compound & symmetry & system & experiment & functional & remark & result \\
\hline
WTaMo4 & Cmmm & - & - & PET-MAD-S 1.6 (machine-learned potential) & - & V/N 16 Å³/atom \\
Zr$_2$VMn & R-3m & on the lattice of Zr2VW & - & PBEsol & - & mean distance to the closest neighbouring atom 2.859 Å; average Mn-site bond length (8 nearest neighbors) 2.867 Å \\
InTlAl$_3$Sb$_5$ & Imm2 & - & - & PBEsol & doubtful: the gap is so narrow that the bands may be inverted & electron effective mass m* 0.02 m_0 \\
LiScIrP & F-43m & - & - & r2SCAN & - & electron effective mass m* 0.14 m_0 \\
B$_4$PAsSb$_2$ & I-42m & +3% biaxial strain in the (001) plane, other dimensions held & - & PBEsol & - & ΔE vs. the undeformed cell 23.93 meV atom⁻¹; average in-plane stress (tensile positive) 7.983 GPa \\
LaNi$_2$As$_2$ & P-3m1 & - & - & PBEsol+DMFT & - & theoretical E$_{gap}$ 0.0 eV \\
TiSi$_2$C$_3$ & P3m1 & - & - & TPSS & doubtful: it includes the strain energy of another functional's geometry & enthalpy of formation -0.2 eV per atom \\
ordered Ga$_{0.6}$Al$_{0.4}$N & Imm2 & - & - & WC & doubtful: it includes the strain energy of another functional's geometry & enthalpy of formation -1.1 eV per atom \\
Sn$_3$InO & Pm-3m & -1% biaxial strain in the (001) plane & - & r2SCAN & - & lowest optical phonon frequency at Γ (imaginary shown as negative) -217.9 1/cm \\
Sc$_5$InAlN$_7$ & R3m & - & - & PET-OMat-S+D3(BJ) (machine-learned potential) & - & bulk modulus B 204 GPa \\
IrAg$_2$CuAl$_4$ & P3m1 & - & - & HSE06 & - & density of states within about 0.2 eV of the Fermi energy 0.190 states/eV per atom; shear modulus (VRH average) 38.06 GPa; polycrystalline Young's modulus (Hill) 103.4 GPa; elastic constant C$_{11}$ 192.1 GPa; elastic constant C$_{12}$ 116.9 GPa; elastic constant C$_{13}$ 77.04 GPa \\
HfRuVSi2 & I-4m2 & - & - & r2SCAN & - & net spin moment 0.3 μB per atom \\
LiInSSe & I2$_1$2$_1$2$_1$ & - & - & r2SCAN & - & bulk modulus B 37 GPa \\
RbScTe$_2$ & R-3m & - & - & r2SCAN & - & enthalpy of formation -1.5 eV per atom \\
Ga$_3$BAs$_4$ & R3m & - & - & r2SCAN & - & enthalpy of formation -0.2 eV per atom \\
ordered Ga$_{0.5}$Al$_{0.5}$N & R3m & at 4 GPa & - & r2SCAN & - & relative volume variation -1.886 % \\
Y2Pt3PdAl2 & P3m1 & - & - & AM05 & - & enthalpy of formation -1.1 eV per atom \\
In$_2$GaP$_3$ & R3 & - & - & PET-OMat-S (machine-learned potential) & - & bulk modulus B 62 GPa \\
MnAg$_2$AuS$_4$ & I-42m & -0.5% biaxial strain in the (001) plane & - & r2SCAN & - & lowest optical phonon frequency at Γ (imaginary shown as negative) -45.02 1/cm \\
Ga3Al3P2Sb4 & P3m1 & - & - & r2SCAN & without LO-TO splitting & highest Γ-point phonon frequency 419 1/cm \\
Hf$_2$TiAg & P4/mmm & - & - & r2SCAN & - & V/N 20 Å³/atom \\
Ni$_3$AgAu$_2$In$_6$ & R-3 & +1.5% biaxial strain in the (0001) plane & - & PET-MAD-S 1.6 (machine-learned potential) & without LO-TO splitting & highest Γ-point phonon frequency 221 1/cm \\
MgCd$_2$SeTe$_2$ & P3m1 & - & - & GW (G0W0@LDA) & - & theoretical direct band gap 1.520 eV \\
ZrTe & P-6m2 & - & - & PBEsol & without LO-TO splitting & highest Γ-point phonon frequency 211 1/cm \\
SrCaPt$_3$Zn & R3m & at 15 GPa & - & WC & - & V/N 17 Å³/atom \\
Cd5S4Se & R3m & at 4 GPa & - & HSE06 & - & theoretical E$_{gap}$ 1.8 eV \\
Cd$_2$MgS$_2$Te & I-4m2 & - & - & PBEsol & without LO-TO splitting & highest Γ-point phonon frequency 334 1/cm \\
Sr$_3$Bi$_2$Se$_4$Te$_2$ & R-3m & - & - & HSE06+D3(BJ) & - & theoretical E$_{gap}$ 1.1 eV \\
SnGeSTe & Pm & +1% biaxial strain in the (100) plane & - & rev-vdW-DF2 & - & ΔE vs. the undeformed cell 0.957 meV atom⁻¹; average in-plane stress (tensile positive) 0.505 GPa \\
L12 Pt$_3$Ag & - & +1% uniaxial strain along [110] & unstrained Pt3Ag (Pm-3m): volume = 14.83 Å³/atom (diffraction) & optB88-vdW & - & V/N 16 Å³/atom \\
ZnSiN2 & R3m & - & - & r2SCAN & - & direction-averaged lattice contribution to the thermal conductivity at 300 K 56.99 W m⁻¹ K⁻¹; basal-plane (⊥ c) lattice thermal conductivity at T = 300 K 63.83 W m⁻¹ K⁻¹; κ$_L$ along the c axis at 300 K 43.31 W m⁻¹ K⁻¹; mean κ$_{lat}$ of the monoisotopic crystal at T = 300 K 65.39 W m⁻¹ K⁻¹ \\
Ag$_2$HgCl$_2$Br$_2$ & C2 & - & - & PBEsol & - & V/N 29 Å³/atom \\